Calculated properties

Calculations on PrTl₂ (Cmmm, no. 65) with DFT (r2SCAN) yield a G of 26 GPa and a Young's modulus E of 66 GPa.
Calculations on BaMnF₄ (barium manganese fluoride) (Cmc2₁, no. 36) with r2SCAN+U yield a density ρ of 4.66 g/cm^3 and an energy relative to competing phases of -5 meV/atom. In the lab, it shows a density of 4.59 g/cm³.
With r2SCAN, with HSE06's ε∞, we obtain for GdScO₃ (gadolinium scandate) (Pnma, no. 62) a highest zone-centre vibrational frequency including the LO shift of 697 cm^-1.
Calculations on In₃Se₄ (R3̄m, no. 166) with r2SCAN+rVV10 yield an ω_p,a of 4.05 eV, an unscreened plasma frequency along b of 4.05 eV, a c-axis plasma energy ħω_p of 1.21 eV and a plasma frequency maximized over polarization directions of 4.05 eV.
With DFT (r2SCAN), we obtain for Ni₃Sn₄ (C2/m, no. 12) a mean interband contribution to Im ε between 800 and 2500 nm of 36.6, a spectrally averaged (700–1350 nm) volume-normalised absorption of a small nanosphere in water of 4.9 μm² per μm³ and a spectrally averaged (400–700 nm) volume-normalised absorption of a small nanosphere in water of 13.3 μm² per μm³.
Calculations on Ag₂CdSiS₄ (Pna2₁, no. 33) with hybrid DFT (HSE06) yield a calculated smallest direct gap of 2.52 eV. Experiment gives Ag2CdSiS4 (Pmn21) a band gap of 2.56 eV (powder, diffuse reflectance).
Calculations on Mg₂C₃ (magnesium sesquicarbide) (C2/m, no. 12) with DFT (r2SCAN) yield a density ρ of 2.59 g/cm^3, an energy relative to competing phases of 112 meV/atom and a cohesive energy of 5.14 eV per atom. As measured, Mg2C3 (C2/m) has a density of 2.58 g/cm³ (β, monoclinic).
Calculations on LiBa2Al(CN2)4 (P212121) with r2SCAN+rVV10 yield a K_0 of 50 GPa.
Calculations on the (101) surface of L10 MnGa (P4/mmm) with r2SCAN+rVV10 yield an E_surf of 1.4 J/m².
Calculations on ScHf₅ (P6̄2m, no. 189) with DFT (r2SCAN) yield a r2SCAN-calculated λ × mean-squared phonon energy of 65 meV² and a logarithmic average phonon frequency ω_log of 12.6 meV.
With r2SCAN+rVV10, we obtain for half-Heusler ScPtSb (F4̄3m, no. 216) a density ρ of 9.47 g/cm^3, an energy relative to competing phases of -250 meV/atom and a cohesive energy of 5.67 eV per atom.
With DFT (r2SCAN), we obtain for MnPd₆Zn₅ (Cmmm, no. 65) a G of 60 GPa and a Young's modulus E of 159 GPa.
Calculations on ordered Ge₀.₂₅Si₀.₇₅O₂ (P3₂21, no. 154) with DFT (r2SCAN) yield an ε(0) of 5.
With r2SCAN+rVV10, for the best-conducting or the mean polarisation, we obtain for hafnium indium carbide MAX phase (remark: above a zero of ε1 at 1.40 eV that is too damped to count) an energy ħω_pl of the lowest plasma resonance (highest-conductivity or mean polarisation) of 15.58 eV.
With DFT (r2SCAN), we obtain for the Y₂CTe (213̄0) surface (P6₃/mmc, no. 194) an E_surf of 0.9 J/m².
Calculations on hexagonal InGaO₃ (P6₃/mmc, no. 194) (temperature: 300, grain: 20, mass of: In, mass: 45.0) with Boltzmann equation in r2SCAN, with In's mass set to 45 yield a mean LTC at 300 K and 20 nm grain size from BTE calculations with the r2SCAN meta-GGA after changing one element's atomic mass of 8.51 W/(m K).